Compound; Symmetry; Case; Theory; Remark; Result; observed
WC-type niobium nitride; -; (11-20) slab, d_slab = 14.8 Å; DFT (PBE); -; work function 4.06 eV; NbN (phase not stated): work function 3.92 eV
ordered Si2.5Ge1.5C; Cm; gallium substitutional on silicon (site 3 of 5), substituted fraction x = 1/15; DFT (PBE); -; substitution energy 0.10 eV; -
LiSb; P4/mmm; neutral antimony vacancy, 32-atom supercell; rSCAN; doubtful; density of states within about 0.4 eV of the Fermi level 0.284 states/eV per atom; -
t-zirconium dioxide; -; (100) slab, d_slab = 7.2 Å; revPBE; -; electron affinity 2.31 eV; ZrO2 (phase not stated): electron affinity 2.5 eV
InAlSb2; P3m1; neutral Al-on-Sb antisite (next to 1 Al and 3 In), 36-atom cell; r2SCAN meta-GGA; -; "mean outward shift of the defect site's first shell of neighbours -0.117 Å; largest shift of a host atom 0.199 Å"; -
ordered GeS0.5Te0.5; Cm; (010) slab, d_slab = 4.0 Å; optB88-vdW; doubtful: it includes the strain energy of another functional's geometry; surface energy 0.34 J/m2; -
ordered Mg0.5Cd0.5S; R-3m; neutral sulfur vacancy, 28-atom supercell; LAK; -; "calculated widest gap near the Fermi level 2.046 eV; calculated gap between filled and empty levels 2.046 eV"; -
antifluorite lithium selenide; Fm-3m; (111) slab, d_slab = 6.9 Å; DFT (PBEsol); -; ionization energy 4.69 eV; -
W2Mo; Cmme; (110) surface, 6.4 Å film; DFT-LDA; -; surface energy 3.83 J/m2; -
TiN (titanium nitride); -; neutral hydrogen interstitial, 32-atom supercell; LAK; -; density of states within about 0.4 eV of the Fermi level 0.386 states/eV per atom; -
CSi3; Pm; indium substitutional on silicon (site 9 of 9), substituted fraction x = 1/18; DFT (PBEsol); -; density of states within about 0.4 eV of the Fermi level 0.118 states/eV per atom; -
Pb2SSe; R3m; (11-20) surface, 4.2 Å film; HSE06@PBE; -; calculated smallest direct gap 2.422 eV; bulk PbS0.5Se0.5 (alloy, Fm-3m): band gap 0.33 eV (300 K)
Y4BiSb3; Pm-3m; -; r2SCAN meta-GGA; -; volume 30.3 Å³/atom; -
K4ZnAsP; R3m; -; DFT (PBE); doubtful; mean electronic relative permittivity 4.888; -
LuNi2B2C (lutetium nickel borocarbide); I4/mmm; -; DFT (PBEsol); doubtful: it includes the strain energy of another functional's geometry; energy of formation -0.55 eV/atom; -
rutile GeO2; P42/mnm; (100) surface, 15.6 Å film; DFT (PBE); -; calculated smallest direct gap 1.629 eV; bulk GeO2 (rutile, P42/mnm): band gap 4.68 eV (10 K, optical absorption)
ZrSiC2; P63mc; (11-20) surface, 8.2 Å film; PBE0@PBE; -; electron affinity 2.05 eV; -
Ge2PBr; Pmn21; two-dimensional structure, 2L; DFT-LDA; -; hole mass (harmonic mean over directions) 0.433 m_e; -
ScGa2AlO6; R3; indium substitutional on gallium (site 2 of 2), substituted fraction x = 1/8; PET-OMat-S (machine-learned potential); -; substitution energy 1.09 eV; -
ordered Hf0.5Ti0.5Si2; Amm2; (010) slab, d_slab = 3.6 Å; DFT (PBE); -; "mean distance to the nearest neighbour 2.435 Å; distance between the film's outermost nuclei 4.706 Å; shortest distance between two atoms 2.345 Å"; -
In2Ga2AlP2As3; Cm; -; PET-OMAD-S (machine-learned potential); -; "longitudinal speed of sound in a polycrystal 4.760 km/s; transverse speed of sound in a polycrystal 2.607 km/s; elastic Debye temperature 301.2 K"; -
Ni2HfTiO6; R3; -; r2SCAN0; -; net moment 0.40 μB/atom; -
Ta2W2GeSi7; Cm; -; r2SCAN+D3(BJ)-ATM; -; density of states within about 0.4 eV of the Fermi level 0.219 states/eV per atom; -
Li2TaNbO6; R3; -; WC; -; energy of formation -2.85 eV/atom; -
YAuO2; P63/mmc; neutral yttrium antisite on the gold site, 32-atom supercell at -1.5% equibiaxial strain parallel to (0001), pure elements as reservoirs; RPBE; doubtful: it includes the strain energy of another functional's geometry; defect formation energy -2.24 eV; -
NbC (niobium monocarbide); -; slab model of the (001) surface, thickness t ≈ 11 Å; DFT (PBEsol); -; density of states within about 0.2 eV of the Fermi level 0.371 states/eV per atom; -
Bi2O2Te; I4/mmm; -; DFT (PBEsol); -; volume 19.8 Å³/atom; -
Ge3N4 (germanium nitride); I-43d; -; DFT (PBE); -; "calculated widest gap near the Fermi level 1.952 eV; calculated gap between filled and empty levels 1.952 eV"; -
NbCrP; Pnma; nickel substitutional on chromium, substituted fraction x = 1/8; DFT (PBE); -; "lattice constant a 6.239 Å; lattice constant b 3.551 Å; lattice constant c 7.329 Å; mean distance from the doped site to its 12 nearest neighbours 2.666 Å; change in volume per atom -0.709 %"; -
ZrPtSi2; Pmn21; -; DFT-LDA; -; bulk modulus 180 GPa; -
HfNb3O8; Pmmm; -; DFT (PBE); -; density of states within about 0.4 eV of the Fermi level 0.446 states/eV per atom; -
ordered InSe0.75S0.25; R3m; -; r2SCAN+rVV10; doubtful: the cell and its end members may not have kept one structure; energy of mixing from InSe and InS in the R3m structure 4.563 meV/atom; -